monoclinic NiP$_2$ (space group C2/c) / RPBE / cell parameter a: 6.601 angstrom / lattice constant b: 5.639 angstrom / c lattice constant: 5.662 angstrom / angle β between lattice vectors a and c: 119.31 degrees; vs experiment: a = 6.374, b = 5.616, c = 5.629 Å (single crystal, 100 K, single-crystal X-ray diffraction, on the paper's own axes)